Computed values

formula & symmetry & system & method & result & measured \\
\hline
CdZnTe$_2$ & No. 156 & Zn-site B, +1.5% (0001) epitaxial strain, dopant fraction 1/9 & DFT-PBEsol & length of lattice vector a 4.476 Å; unit-cell parameter c 7.196 Å; average distance from the dopant site to its 4 nearest neighbors 2.392 Å; change in average atomic volume -1.023 % & - \\
Nb2CN & No. 12 & - & DFT-PBE & length of lattice vector a 13.72 Å; b 3.155 Å; unit-cell parameter c 6.325 Å; density ρ 7.921 g/cm3; average nearest-neighbor distance ⟨d_NN⟩ 2.187 Å; cell angle beta (conventional cell) 103.3 ° & - \\
ordered Sc0.5Al0.5N & No. 123 & - & DFT-PBEsol & length of lattice vector a 3.034 Å; unit-cell parameter c 4.310 Å; density ρ 4.185 g/cm3; average nearest-neighbor distance ⟨d_NN⟩ 2.145 Å; smallest interatomic separation 2.145 Å & - \\
stannite HgCu2SiTe4 & - & - & DFT-PBEsol & length of lattice vector a 6.119 Å; unit-cell parameter c 11.74 Å & a = 6.092, c = 11.831 Å (tetragonal) \\
antifluorite Li2Se & No. 225 & - & DFT-PBEsol & length of lattice vector a 5.952 Å; density ρ 2.924 g/cm3; average nearest-neighbor distance ⟨d_NN⟩ 2.578 Å; smallest interatomic separation 2.578 Å & a = 6.017 Å (antifluorite), density = 2.83 g/cm³ (fluorite, X-ray) \\
VSrKO4 & No. 62 & - & DFT-PBE & length of lattice vector a 7.533 Å; b 5.929 Å; unit-cell parameter c 10.09 Å & a = 7.4, b = 5.812, c = 9.961 Å (diffraction, on the paper's own axes) \\
AlGa5As6 & No. 146 & C_As (site 4 of 4), substitution level 1/12 & DFT-PBEsol & length of lattice vector a 6.772 Å; unit-cell parameter c 19.53 Å; average distance from the dopant site to its 4 nearest neighbors 2.012 Å; change in average atomic volume -5.236 % & - \\
GaCuSeTe & No. 24 & Br_Se, substitution level 1/8 & DFT (LDA) & length of lattice vector a 5.772 Å; b 5.765 Å; unit-cell parameter c 11.39 Å; average distance from the dopant site to its 4 nearest neighbors 2.599 Å; change in average atomic volume 1.705 % & - \\